## TiMoSi6C8 (R3m), at 5 GPa
r2SCAN meta-GGA results
density of states within about 0.4 eV of the Fermi energy: 0.136 states/eV per atom

## C12H12Br2Cl2AuN2 (P-1), +2.4% strain along [100], no Poisson relaxation
rVV10 results
density of states within about 0.4 eV of the Fermi energy: 0.091 states/eV per atom

## Pb3SnZn2Te6 (P3m1)
DFT (PBEsol) results
density of states within about 0.4 eV of the Fermi energy: 0.222 states/eV per atom

## HfW4Si3C8 (P3m1)
SCAN results
density of states within about 0.4 eV of the Fermi energy: 0.402 states/eV per atom

## Ir21B6Sn2 (Fm-3m), under 20 GPa pressure
SCAN+rVV10 results
density of states within about 0.4 eV of the Fermi energy: 0.550 states/eV per atom

## CaPd4O8 (R-3m)
r2SCAN+rVV10 results
remark: doubtful: the average over energy may be far from the value at the Fermi level itself, and can even change the other way
density of states within about 0.4 eV of the Fermi energy: 0.750 states/eV per atom

## SrLaVO4 (Cmcm)
OFR2 results
density of states within about 0.4 eV of the Fermi energy: 0.271 states/eV per atom
spin polarization around the Fermi energy: 90.34 %
largest on-site spin moment: 1.714 Bohr magnetons

## LiMnAs (P4/nmm), (100) biaxial strain, ε = -1%
DFT (PBEsol) results
density of states within about 0.4 eV of the Fermi energy: 0.259 states/eV per atom
largest on-site spin moment: 3.402 Bohr magnetons
strain energy: 1.332 meV atom⁻¹
average in-plane stress (σxx + σyy)/2 (tensile > 0): -1.156 GPa
experimental value: LiMnAs (P4/nmm): ordered moment = 3.72 μB (for Mn, at 1.6 K, by neutron diffraction, on a powder)

## AgGaSe2 (Ama2)
DFT (PBEsol) results
density of states within about 0.4 eV of the Fermi energy: 0.168 states/eV per atom
total energy with respect to the I-42d-ordered phase: 64.94 meV atom⁻¹

## ZrMo4Se10 (P-3m1)
r2SCAN+rVV10 results
density of states within about 0.4 eV of the Fermi energy: 0.539 states/eV per atom

## MoGa2 (P6222), +1.5% biaxial strain in the (0001) plane
r2SCAN meta-GGA results
density of states within about 0.4 eV of the Fermi energy: 0.383 states/eV per atom
strain energy: 7.771 meV atom⁻¹
average in-plane stress (σxx + σyy)/2 (tensile > 0): 4.732 GPa

## Zr5Al3C (P6_3/mcm)
DFT (PBEsol) results
density of states within about 0.4 eV of the Fermi energy: 0.748 states/eV per atom

## Hf3TiTa4Si4 (Amm2), -3% [010] uniaxial strain
HSE06 hybrid DFT results
density of states within about 0.4 eV of the Fermi energy: 0.347 states/eV per atom

## MnSnSe4 (P2/m), spins parallel
DFT-LDA results
density of states within about 0.4 eV of the Fermi energy: 0.496 states/eV per atom
spin polarization around the Fermi energy: -22.36 %
largest on-site spin moment: 2.421 Bohr magnetons

## Zr3Pb3C4Ge2 (Pmm2)
HSE06 hybrid DFT results
density of states within about 0.4 eV of the Fermi energy: 0.308 states/eV per atom

## Ca2Ag7AuP4 (Pm), +2.4% biaxial strain in the (001) plane
DFT-LDA results
density of states within about 0.4 eV of the Fermi energy: 0.188 states/eV per atom